Calculated properties

cesium tetrachlorogallate (CsGaCl₄) (I-4); hybrid DFT (HSE06); theoretical energy band gap: 6.05 eV
cesium hexafluorophosphate (CsPF₆) (R-3); r2SCAN0; theoretical energy band gap: 11.47 eV
half-Heusler SnIrTi; hybrid DFT (HSE06); theoretical energy band gap: 0.00 eV
CuLi₃S₂ (Ibam); an optimally tuned hybrid with spin-orbit coupling; theoretical energy band gap: 3.99 eV
Ge2H3ICl2 (P1); hybrid DFT (HSE06); theoretical energy band gap: 3.96 eV
BeSrO₂ (I-42d); DD-r2SCANH with spin-orbit coupling; theoretical energy band gap: 7.86 eV
AuPS₄ (C2/m); an optimally tuned hybrid with spin-orbit coupling; theoretical energy band gap: 3.04 eV
PdLi₄O₃ (Pmmm); DFT (r2SCAN); theoretical energy band gap: 1.39 eV
NaLi(N3)2 (C2/m); hybrid DFT (HSE06); theoretical energy band gap: 5.22 eV
Fr2NaSbCl6 (Fm-3m); DD-r2SCANH with spin-orbit coupling; theoretical energy band gap: 5.08 eV
Mo2S3 (P21/m); r2SCAN+rVV10; theoretical energy band gap: 0.00 eV
Zn₃Ru₂La (P6/mmm); DFT (r2SCAN); theoretical energy band gap: 0.00 eV
magnesium molybdate (MgMoO₄) (Cmcm); hybrid DFT (HSE06); theoretical energy band gap: 5.43 eV [experiment: MgMoO4 (C2/m): optical gap = 4.97 eV (the energy at which the edge's Urbach tails converge, from 100 to 500 K, by optical absorption, on a single crystal)]
NaMnFeH7 (R3m); DFT-PBE; theoretical energy band gap: 1.06 eV
alpha-NaFeO2-type HfSrN₂; r2SCANh; theoretical energy band gap: 1.20 eV
Co₃Fe₃Si₄ (C2/m); DFT (r2SCAN); theoretical energy band gap: 0.00 eV